| formula | symmetry | case | functional | remark | result | expt. |
|---|---|---|---|---|---|---|
| Al2NP | R-3m | neutral interstitial oxygen atom, supercell size: 28 atoms | PBEsol | - | DOS within ~0.4 eV of E_F 0.168 states/eV per atom | - |
| Pt6Ge2Si | P31m | neutral platinum-on-germanium antisite, supercell size: 27 atoms | LDA | - | mean outward NN displacement Δr around the defect 0.117 Å; maximum change in position of a host atom 0.810 Å | - |
| Nb2W2S3Se5 | P3m1 | Cl substituting for Se (site 3 of 5), 20% Cl | LDA | - | DOS within ~0.4 eV of E_F 0.230 states/eV per atom | - |
| Pt3Au2Ag | Amm2 | - | TPSS | doubtful: it includes the strain energy of another functional's geometry | formation enthalpy 0.0 eV/atom | - |
| Cs2SnGeBrCl5 | Pmmm | - | PBE+D3 | - | formation enthalpy -1.5 eV/atom | - |
| CoICl | - | sheet | PBEsol | - | DOS within ~0.4 eV of E_F 0.972 states/eV per atom; spin polarization P close to the Fermi level -19.92 %; largest atomic spin magnetic moment 2.255 μ_B | - |
| HfTiS2Se2 | Pm | - | PBE+D3(BJ) | - | volume 21 Å³ per atom | - |
| TaW2(10-10) slab | P-3m1 | film thickness 3.9 Å | r2SCAN | - | vacuum work function 4.4 eV | - |
| HfNb2CN2 | P-3m1 | Zr substituting for Hf, 1 in 4 | PBEsol | - | cell length a 3.145 Å; cell length c 7.709 Å; ⟨d⟩ from the doped site to its 6 NNs 2.250 Å; relative change in mean atomic volume 0.220 % | - |
| rutile-type zirconium(IV) oxide | P4_2/mnm | bismuth at the zirconium position, substitution level 1/8 | LDA | doubtful: it includes the strain energy of another functional's geometry | substitution energy 8.0 eV | - |
| BaPbTiSnO6 | F-43m | - | PBE+U | - | max. Γ phonon freq. (computed cell) 743.1 cm⁻¹ | - |
| zinc-blende BP | F-43m | (110) surface, 11.3 Å film | HSE06 | - | theoretical E_g^dir 1.971 eV | BP (F-43m): smallest direct gap 4.25 eV (film, photo- and electroreflectance) |
| CsTiF3 | Pm-3m | neutral vacant cesium site, supercell size: 40 atoms | PBEsol | - | mean outward NN displacement Δr around the defect 0.008 Å; maximum change in position of a host atom 0.047 Å | - |
| HfZrTi6O16 | Pmmm | - | r2SCAN | doubtful | electron effective mass 1.08 mₑ | - |
| titanium diantimonide | I4/mcm | neutral vacant titanium site, Ti-rich environment, 24 atoms per supercell | SevenNet-0 (machine-learned potential) | - | E_form 1.7 eV | - |
| HfTa2Mo2C5 | C2/m | neutral vacant tantalum site, supercell size: 30 atoms | PBE | - | DOS within ~0.4 eV of E_F 0.370 states/eV per atom | - |